Al_i^{×} in AlN (aluminum nitride) (supercell of 48 atoms, under nitrogen-rich conditions) was studied in DFT-PBE (remark: doubtful: it includes the strain energy of another functional's geometry), where its formation enthalpy equals 12.78 eV.
The (100) surface of TiTaGe2Si2 (C2) (8.5 Å film) was studied in DFT-r2SCAN, where its DOS near EF (about ±0.2 eV) equals 0.465 states/eV per atom.
Experimentally, bulk Nb3Br8 (layer-dimerized low-temperature phase, R-3m) has an optical gap of 0.37 eV (single crystal, FTIR transmission spectroscopy). A nanosheet of Nb3Br8 (triniobium octabromide) (R-3m) (2-layer-thick film) was studied in PBE+D3(BJ), where its computed energy band gap equals 0.23 eV.
Nb substituting for Hf (next to 4 S and 2 Se) in HfSSe (P2/m) (under -3% of biaxial strain in the (100) plane ({0001} on the underlying hexagonal axes), 1 in 8) was studied in DFT (LDA) (remark: doubtful: it includes the strain energy of another functional's geometry), where its energy of substitution equals 1.85 eV.
When Si3N4 (phase not stated) is measured, the mean surface energy is 1.8 J/m² (clean powder surface). The (0001) face of beta-silicon nitride (7.3 Å slab) was studied in rev-vdW-DF2 (remark: doubtful: it includes the strain energy of another functional's geometry), where its surface energy per unit area equals 2.98 J m-2.
Within PET-OMat-S (machine-learned potential), the (100) face of YCo2Ge2 (I4/mmm) (3.9 Å slab) is found to have a surface energy per unit area of 1.48 J m-2.
A thin film exposing the (100) face of SnSb (tin antimonide) (with a thickness of about 15 Å) was studied in WC (remark: doubtful), where its DOS near EF (about ±0.2 eV) equals 0.427 states/eV per atom.
Within SevenNet-0 (machine-learned potential), wolframite-type scandium niobate is found to have a volume of 12.1 Å³ per atom.
Within DFT-PBEsol, the (110) face of TiTaRu2 (P4/mmm) (8.7 Å slab) (remark: doubtful) is found to have a DOS near EF (about ±0.2 eV) of 0.726 states/eV per atom.
The (110) face of Fe2CoCu (Pmmm) (6.2 Å slab) was studied in DFT-PBEsol, where its DOS near EF (about ±0.2 eV) equals 1.219 states/eV per atom, its spin polarization near the Fermi level equals -72.59 % and its maximum spin magnetic moment on a single atom equals 2.793 μB.
Within DFT-PBE, Ni2Al5 (R-3m) is found to have a formation energy from the elements of -0.27 eV per atom.
The (11-20) face of PbCdSSe (R3m) (6.1 Å slab) was studied in optB86b-vdW, where its electron affinity χ equals 3.28 eV.
Within DFT-PBE, ordered Hf0.5Zr0.5N (P-6m2) is found to have a DOS near EF (about ±0.4 eV) of 0.242 states/eV per atom.
Within PBE+D3(BJ), a neutral Sb-on-Bi antisite (next to 3 Se and 3 Te) in Bi2Sb2Se3Te3 (Cm) (30-atom cell) is found to have an average outward breathing displacement of the defect's nearest neighbours of -0.052 angstrom and a maximum host-atom displacement Δr_max of 0.073 angstrom.
Measurements on InSb (F-43m) find an ionisation energy of 4.77 eV. Within DFT-r2SCAN, the (11-20) face of wurtzite indium antimonide (4.7 Å slab) is found to have an ionization potential (IP) of 5.23 eV.
Within DFT-r2SCAN, Li_i^{×} in rutile cobalt fluoride ((001)-oriented, in-plane biaxial strain of -1.6%, supercell size 24 atoms) is found to have a total spin moment ms of the cell of 23 μB and a maximum spin magnetic moment on a single atom of 2.534 μB.